DFT results

Q: What does r²SCAN give for Ni<sub>2</sub>Pt<sub>2</sub>Co<sub>3</sub>Fe (space group #115) (under 4 GPa pressure)?
A: The total magnetic moment per atom is 1.4 Bohr magnetons per atom.

Task: estimate the SevenNet-0 (machine-learned potential) result for In<sub>3</sub>Ni<sub>2</sub> (space group #164) (-1.5% strain applied along the [11-20] axis).
Answer: strain-induced change in total energy 0.679 meV/atom and uniaxial stress σ (positive in tension) -0.771 GPa

Task: estimate the mBEEF result for ferroelectric orthorhombic ZrO<sub>2</sub>.
Answer: calculated smallest direct gap 4.606 eV
In the lab, ZrO2 (monoclinic, P21/c) shows a smallest direct gap of 5.3 eV (electron energy loss spectroscopy).

Task: estimate the r²SCAN result for Al<sub>4</sub>Pt<sub>2</sub>WTi (space group #25) ((001) plane strained biaxially by -3%).
Answer: density of states within about 0.2 eV of the Fermi energy 0.469 states/eV per atom, strain-induced change in total energy 28.10 meV/atom and average in-plane normal stress (+ tensile, − compressive) -10.43 GPa

Q: What does PBEsol give for Mn3Sn (space group P63/mmc) (+3.6% shear strain between [0001] and [1-100])?
A: The ⟨d<sub>NN</sub>⟩ is 2.486 Å, the shortest center-to-vertex distance in the Mn coordination polyhedron is 2.421 Å and the maximum first-shell bond length around manganese is 2.946 Å.

Task: estimate the rev-vdW-DF2 result for Bi<sub>2</sub>CuKO<sub>2</sub>S<sub>2</sub> (space group #115).
Answer: direction-averaged hole mass m<sub>h</sub> (harmonic mean) 0.964 m_e

Task: estimate the PBEsol result for Ga<sub>2</sub>V<sub>6</sub>C (space group #139).
Answer: ΔH<sub>f</sub> -0.3 eV atom⁻¹

Q: What does mBEEF give for TaMnRh6 (space group P4/mmm) (remark: doubtful: it includes the strain energy of another functional's geometry)?
A: The ΔH<sub>f</sub> is -0.5 eV atom⁻¹.

Q: What does r²SCAN give for SnRh (space group #12)?
A: The density of states within about 0.2 eV of the Fermi energy is 0.243 states/eV per atom and the avg. Fermi velocity v<sub>F</sub> is 4.855 10⁵ m/s.

Task: estimate the rev-vdW-DF2 result for ZnLaGe (space group #194).
Answer: bulk elastic modulus 72 GPa

Task: estimate the SCAN result for Hf2Ni3Si4 (space group P-3m1).
Answer: calculated bandgap 0.0 eV

Task: estimate the r²SCAN result for HfAl2F8 (space group C2/m).
Answer: direction-averaged hole mass m<sub>h</sub> (harmonic mean) 2.224 m_e